Simulation summary

| crystal | symmetry | system | lab value | theory | volume per atom [Å³/atom] |
|---|---|---|---|---|---|
| ordered CuCl$_{0.5}$I$_{0.5}$ | R$\bar{3}$m | - | - | DFT-LDA | 18.2 |
| hexagonal diamond Si | P6$_{3}$/mmc | +1% biaxial strain in the (10-10) plane | unstrained Si (Fd-3m): volume = 20.02 Å³/atom (298 K, diffraction) | DFT (PBE) | 20.7 |
| SiO2 | Pna21 | - | SiO2 (P3221): volume = 12.56 Å³/atom (298 K, diffraction) | vdW-DF2 | 14.1 |
| ZB GaAs | - | -3% uniaxial strain along [001] | unstrained GaAs (F-43m): volume = 22.59 Å³/atom (diffraction) | DFT (PBE) | 23.7 |
| Sc2YN3 | Immm | - | - | r2SCAN meta-GGA | 12.6 |
| KLaTi$_{2}$O$_{6}$ | P4/mmm | -3% biaxial strain in the (100) plane | - | PET-OMat-S (machine-learned potential) | 11.7 |
| HfTaAlC | P$\bar{6}$m2 | - | - | r2SCAN meta-GGA | 15.2 |
| Lu$_{3}$Pt$_{2}$NiBi$_{3}$ | Imm2 | - | - | PET-OMat-S (machine-learned potential) | 23.8 |
| ZrSnHf$_{2}$Si$_{4}$O$_{16}$ | Immm | -3.6% biaxial strain in the (001) plane | - | PET-MAD-S 1.6 (machine-learned potential) | 9.6 |
| Y$_{2}$Se$_{2}$Te | I$\bar{4}$m2 | - | - | DFT-LDA | 31.9 |
| V | Im-3m | - | volume = 13.94 Å³/atom (diffraction) | DFT (PBEsol) | 13.1 |
| VW2CN2 | Amm2 | - | - | DFT-LDA | 9.5 |
| AcN | P6$_{3}$mc | +0.75% biaxial strain in the (0001) plane | - | DFT-LDA | 23.8 |
| ordered HfS$_{0.25}$Se$_{1.75}$ | P3m1 | -1% biaxial strain in the (0001) plane | - | rev-vdW-DF2 | 24.4 |
| NaH | Fm-3m | - | volume = 14.53 Å³/atom (diffraction) | DFT (PBE) | 14.3 |
| ScIn2GaO6 | R3 | -1% biaxial strain in the (0001) plane | - | MACE-MPA-0 (machine-learned potential) | 11.9 |